Simulation summary

At the r²SCAN+rVV10 level, rhombohedral SnGeBi2Se5 (space group R3m) shows a ΔHf of -0.3 eV atom⁻¹.

According to HSE06, monoclinic ScInGa2N4 (space group Cm) has a highest phonon frequency at q = 0 for the cell used in the calculation of 676.4 cm-1.

At the rVV10 level, monoclinic Mo2PtS6 (space group C2/m) (on the lattice of Sn2PtS6) shows an average nearest-neighbor distance ⟨dNN⟩ of 2.450 Å and a mean bond length between the Mo site and its 6 nearest neighbours of 2.542 Å.

At the PBEsol level, TaAg3 (space group P-6m2) shows a ρ0λ within the basal plane of 8.473 10⁻¹⁶ Ω m².

According to RS-DDH, rhombohedral Sr2LaNbO6 (space group R-3) has a calculated minimum direct energy gap of 5.660 eV.

At the r2SCAN level, stannite Cu2CdGeSe4 (space group I-42m) (-0.8% uniaxial strain along [100]) shows a strain energy per atom of 0.198 meV/atom and an axial stress under uniaxial loading (tensile positive) of -0.341 GPa.

According to HSE06, rhombohedral BaMgAuAg (space group R3m) (remark: without LO-TO splitting) has a highest optical phonon frequency at Γ of 233 cm-1.

At the HSE06 level, tetragonal BaPtZn3 (space group I4mm) shows a near-Fermi-level density of states (DOS, window half-width ≈ 0.2 eV) of 0.415 states/eV per atom.

At the r2SCAN level, monoclinic SrOF (space group C2/m) (on the lattice of CaOF) shows an average nearest-neighbor distance ⟨dNN⟩ of 2.048 Å and a mean bond length between the Sr site and its 8 nearest neighbours of 2.384 Å.

At the PET-OMAD-S (machine-learned potential) level, orthorhombic In3GaAs2Sb2 (space group Pmm2) shows a lowest zone-center optical phonon frequency (negative if imaginary) of 41.61 cm-1, a directionally averaged lattice thermal conductivity κL at 300 K of 8.084 W/(m K) and a directionally averaged lattice thermal conductivity at 300 K without isotope scattering of 8.112 W/(m K).

According to BLYP, monoclinic MnRh2 (space group C2/m) (remark: not the ground state) has a net spin moment of 1.0 Bohr magnetons per atom.

In experiments on BaAl2O4 (P63), the optical gap is 6.5 eV (roughly, at 10 K, by ultraviolet excitation spectroscopy, on a powder). According to HSE06, orthorhombic BaAl2O4 (space group Ama2) (+2% biaxial strain in the (001) plane, other dimensions held) has a calculated energy band gap of 5.5 eV.

At the HSE06 level, hexagonal RbScPH (space group P6_3mc) shows a calculated minimum direct energy gap of 2.909 eV.

At the PBEsol level, cubic CsRbV2N4 (space group F-43m) (+2% uniaxial strain along [110]) shows a strain energy per atom of 2.494 meV/atom and an axial stress under uniaxial loading (tensile positive) of 2.298 GPa.

According to OFR2, triclinic CsVOBrCl3 (space group P1) (-2% biaxial strain in the (100) plane) has a volume of 27 A^3/atom.

According to PET-MAD-S 1.6+D3(BJ) (machine-learned potential), orthorhombic NaLi2TlI4 (space group Cmmm) has a ΔHf of -1.4 eV atom⁻¹.